{"formula": "Pd1 Pt1 Se4", "sg": "P2₁/c", "xc": "r2SCAN+rVV10", "volume [Å³ per atom]": 22}
{"formula": "Re4S4Te3Se", "sg": "R3m", "xc": "rev-vdW-DF2", "volume [Å³ per atom]": 21}
{"formula": "B19 TiAu martensite", "case": "(001)-plane biaxial strain: +0.5%", "observed": "unstrained TiAu (Pm-3m): volume = 17.23 Å³/atom (diffraction)", "xc": "HSE06", "volume [Å³ per atom]": 17}
{"formula": "Br1 Cs2 F3 Sn1", "sg": "I4mm", "xc": "LDA", "volume [Å³ per atom]": 28}
{"formula": "Sc1 Sn4 Y2 Zr1", "sg": "Cm", "xc": "r2SCAN", "volume [Å³ per atom]": 25}
{"formula": "Ge2 Ru1", "sg": "C2/m", "case": "+0.5% uniaxial strain parallel to [100]", "xc": "LDA", "volume [Å³ per atom]": 15}
{"formula": "BaTiAs2", "sg": "P63/mmc", "case": "+1.2% biaxial strain in the (0001) plane", "xc": "HISS", "volume [Å³ per atom]": 25}
{"formula": "VTiSiC3", "sg": "P3m1", "xc": "vdW-DF2", "volume [Å³ per atom]": 12}
{"formula": "ordered Hf₀.₅Zr₀.₅SeTe", "sg": "Cm", "case": "(100)-plane biaxial strain: +1.5%", "xc": "HSE06+D3(BJ)", "volume [Å³ per atom]": 27}
{"formula": "Al4 C2 Mn1 Re3 Y2", "sg": "Fmmm", "xc": "PBEsol", "volume [Å³ per atom]": 15}
{"formula": "NbRh", "sg": "P2/m", "case": "at 3 GPa", "observed": "NbRh (P4/mmm) at ambient pressure: volume = 15.38 Å³/atom (diffraction)", "xc": "PET-OMat-S (machine-learned potential)", "volume [Å³ per atom]": 16}
{"formula": "Co1 Ni2 Pd1", "sg": "P4/mmm", "xc": "LDA", "volume [Å³ per atom]": 11}
{"formula": "La1 Rb1 S1 Te1", "sg": "R3m", "xc": "WC", "volume [Å³ per atom]": 35}
{"formula": "H2 Hf1 Se1", "sg": "R3m", "xc": "mBEEF", "volume [Å³ per atom]": 12}
{"formula": "Ag1 Au5 Pt2", "sg": "I4/mmm", "case": "-1% uniaxial strain parallel to [110]", "xc": "TM", "volume [Å³ per atom]": 16}
{"formula": "Ca1 Cr4 Mn1 Se8", "sg": "F4̄3m", "xc": "PET-OMat-S (machine-learned potential)", "volume [Å³ per atom]": 23}
{"formula": "hcp Co", "observed": "volume = 11.07 Å³/atom (diffraction)", "xc": "PBEsol", "volume [Å³ per atom]": 10}
{"formula": "Sr2Sc3InO8", "sg": "Cm", "xc": "PBEsol", "volume [Å³ per atom]": 13}
{"formula": "Ba1 P1 Pt3", "sg": "P4mm", "xc": "HSE06", "remark": "doubtful: it relaxed to a cell whose proportions differ from the given one's by over 8%", "volume [Å³ per atom]": 20}
{"formula": "Ni8 Sn1", "sg": "I4/mmm", "case": "(001)-plane biaxial strain: +3%", "xc": "r2SCAN", "volume [Å³ per atom]": 12}
{"formula": "ordered CsMgAuSe₁.₅S₀.₅", "sg": "Cm", "xc": "PBEsol", "volume [Å³ per atom]": 28}
{"formula": "B2 Hf1 Pb1 Se6", "sg": "R3̄", "xc": "PBEsol", "volume [Å³ per atom]": 25}
{"formula": "Ge2 Hf6 Ni1", "sg": "P6̄2m", "case": "+1% uniaxial strain parallel to [0001]", "xc": "r2SCAN+SOC", "volume [Å³ per atom]": 19}
{"formula": "Hf1 N4 Nb1 Zr2", "sg": "Pmmm", "xc": "GAM", "volume [Å³ per atom]": 12}
{"formula": "As1 Cu1 Se1", "sg": "Pnma", "observed": "As1 Cu1 Se1 (Pbcn): volume = 21.29 Å³/atom (diffraction)", "xc": "r2SCAN", "volume [Å³ per atom]": 21}
{"formula": "MgTe", "sg": "R3m", "case": "-0.5% biaxial strain in the (0001) plane", "observed": "unstrained MgTe (P63mc): volume = 32.42 Å³/atom (diffraction)", "xc": "PET-OMat-S (machine-learned potential)", "volume [Å³ per atom]": 34}
{"formula": "C2 Hf1", "sg": "P6/mmm", "xc": "rMS-RPBEl", "volume [Å³ per atom]": 10}
{"formula": "In3N2As", "sg": "P3m1", "xc": "r2SCAN", "volume [Å³ per atom]": 19}
{"formula": "H6 Ru1 Sr2", "sg": "Fm3̄m", "observed": "volume = 12.19 Å³/atom (diffraction)", "xc": "PET-MAD-S 1.6+D3(BJ) (machine-learned potential)", "volume [Å³ per atom]": 12}
{"formula": "Mo2 Nb1 W1", "sg": "Ama2", "xc": "r2SCAN", "volume [Å³ per atom]": 16}
{"formula": "Ge2 Pb1 Sn1", "sg": "Pmc2₁", "xc": "AM05", "volume [Å³ per atom]": 30}
{"formula": "W3Ir5", "sg": "Amm2", "xc": "PBEsol", "volume [Å³ per atom]": 15}